Simulation summary

Task: estimate the HSE06 result for β-cristobalite SiO2 (I-42d) (+2.25% shear strain between [100] and [001]).
Answer: computed minimum direct band gap 7.575 eV, strain energy per atom 0.672 meV/atom and τ_shear 0.648 GPa
When unstrained SiO2 (P42/mnm) is measured, the optical gap is 8.75 eV (single crystal, 290 K, optical absorption threshold).